DFT results

dolomite CaMgC2O6 in R-3, -2% biaxial strain in the (0001) plane by DFT-PBEsol => volume 10.4 Å³ per atom [measured: unstrained CaMgC2O6 (R-3): volume = 10.65 Å³/atom (diffraction)]
3C-SiC, -0.8% uniaxial strain along [110] by DFT-PBEsol => volume 10.3 Å³ per atom [measured: unstrained SiC (F-43m): volume = 10.35 Å³/atom (diffraction)]